{"compound": "HfMo3O12Tl2", "space_group": "R32", "method": "r²SCAN+U", "magnetization M [μB/atom]": 0.00}
{"compound": "Nb2Co2InSb", "space_group": "P-4m2", "system": "temperature: 300", "method": "r²SCAN+rVV10", "κ_L,c(300 K) from DFT (r2SCAN) + phonon BTE [W m⁻¹ K⁻¹]": 18.52}
{"compound": "Al2As4GeMg", "space_group": "Pmn21", "method": "DFT (r2SCAN)", "atomic volume [Å³ per atom]": 23.8}
{"compound": "HgLu3Tl3Zr", "space_group": "R-3m", "method": "DFT (r2SCAN)", "heat of formation [eV per atom]": -0.28}
{"compound": "NaO6SrTaW (001)", "space_group": "P4mm", "method": "DFT (r2SCAN)", "surface energy per unit area [J/m^2]": 1.17}
{"compound": "K2Mg3Te4", "space_group": "C222", "method": "r²SCAN, of the electrons alone, at long wavelengths", "double refraction": 0.033, "RI": 2.145}
{"compound": "AsSc2Te", "space_group": "P63/mmc", "method": "r²SCAN+rVV10, for the best-conducting or the mean polarisation", "remark": "above a zero of ε1 at 1.01 eV that is too damped to count", "lowest plasmon resonance energy (max-conductivity or avg. polarization) [eV]": 17.07}
{"compound": "Na3P", "space_group": "P213", "experiment": "Na3P (P63/mmc): volume 23.32 Å³/atom (165 K, diffraction)", "method": "DFT (r2SCAN)", "atomic volume [Å³ per atom]": 21.0}
{"compound": "Be3P2", "space_group": "Ibam", "method": "HSE06 with spin-orbit coupling where it matters, at 300 K", "HSE06 density-of-states hole mass m_dh [m_e]": 0.25}
{"compound": "rock salt CdS", "space_group": "Fm-3m", "experiment": "CdS (F-43m): highest zone-centre phonon 246 cm⁻¹ (film, 4.1 nm, 100 K, in situ resonant Raman)", "method": "hybrid DFT (HSE06)", "remark": "without LO-TO splitting", "maximum zone-center phonon frequency (no LO-TO splitting) [cm-1]": 127}
{"compound": "GaPt4Zn3 (011)", "space_group": "Pmmm", "method": "r²SCAN+rVV10", "work function [eV]": 5.09}
{"compound": "ordered Hf0.25Ti0.75N", "space_group": "Pm-3m", "method": "DFT (r2SCAN)", "incompressibility [GPa]": 288}
{"compound": "Cs2WSe4", "space_group": "Pnma", "method": "r²SCAN+rVV10", "crystal density [g/cm^3]": 5.03, "energy above the lowest-energy combination of other phases [meV per atom]": -96, "atomization energy per atom [eV per atom]": 4.01}
{"compound": "Co3Cu", "space_group": "Pm-3m", "method": "DFT (r2SCAN)", "magnetization M [μB/atom]": 1.43}
{"compound": "Pd3BH", "space_group": "R-3c", "method": "DFT (r2SCAN)", "incompressibility [GPa]": 181}
{"compound": "O6Sb2Zn", "space_group": "P42/mnm", "system": "carriers: electrons, level: amset-hse06, length: 40, thickness: 5, oxide: 1.5, gates: 1, supply: 1, off: -10", "method": "hybrid DFT (HSE06)", "n-FET subthreshold swing [mV per decade]": 63, "n-MOSFET drain-induced barrier lowering [mV/V]": 18, "electron mobility along the channel [cm²/(V s)]": 264, "Fröhlich scattering rate of electrons in the channel [per ps]": 27.3}